{"compound": "TlGaO2", "space_group": "P41212", "method": "r²SCAN", "D_calc [g/cc]": 7.74, "energy above the lowest-energy combination of other phases [meV atom⁻¹]": 27, "cohesive energy [eV/atom]": 4.19}
{"compound": "BaNiO2", "space_group": "P212121", "experimental value": "BaNiO2 (Cmcm): volume = 15.66 Å³/atom (diffraction)", "method": "r2SCAN+U", "atomic volume [Å³ per atom]": 15.5}